LDA run on 2H-WS₂ in P6₃/mmc, free-standing 2D crystal, 5 layers thick finished: calculated smallest valence-to-conduction band gap at the same k-point = 1.794 eV [experiment: bulk WS2 (P63/mmc): smallest direct gap 1.98 eV (300 K, A exciton transition energy, exciton binding not added)]
PBE+D3(BJ) run on CsKH₂F₄ in I422, (100)-oriented surface, 8.9 Å slab (remark: doubtful: the cells may differ in a second way, such as a distortion that only some of them made, so their differences needn't come from the stated change) finished: calculated smallest valence-to-conduction band gap at the same k-point = 6.460 eV
PBE run on Cd₂SiO₄ in Pbam finished: calculated smallest valence-to-conduction band gap at the same k-point = 0.886 eV
HSE06@PBE run on WMoS₃Se in Pm, free-standing 2D crystal, 2 layers thick finished: calculated smallest valence-to-conduction band gap at the same k-point = 1.987 eV
PBE+D3 run on gold oxide Au₂O₃ in Fdd2, (010)-oriented surface, 12.8 Å slab finished: calculated smallest valence-to-conduction band gap at the same k-point = 0.332 eV
HSE06@PBE run on ZnSiN₂ in R-3m finished: calculated smallest valence-to-conduction band gap at the same k-point = 4.085 eV
r2SCAN run on AlBCO in P3m1 finished: calculated smallest valence-to-conduction band gap at the same k-point = 2.309 eV
LDA run on Mg2SSe in R3m, (11-20) surface, 6.1 Å film finished: calculated smallest valence-to-conduction band gap at the same k-point = 2.721 eV
PBEsol run on ordered In₀.₆Al₀.₄As in R3m finished: calculated smallest valence-to-conduction band gap at the same k-point = 0.205 eV
HSE06@PBE run on β-GaSe in P63/mmc, sheet, 3 layers finished: calculated smallest valence-to-conduction band gap at the same k-point = 2.017 eV [experiment: bulk GaSe (P63/mmc): smallest direct gap 1.97 eV (powder, diffuse reflectance)]
HSE06@PBE run on Li2HfO3 in C2/c, (010) surface, 8.9 Å film finished: calculated smallest valence-to-conduction band gap at the same k-point = 4.827 eV
HSE03 run on vanadium cobalt nickel silicide VCoNiSi₃ in R3m finished: calculated smallest valence-to-conduction band gap at the same k-point = 1.241 eV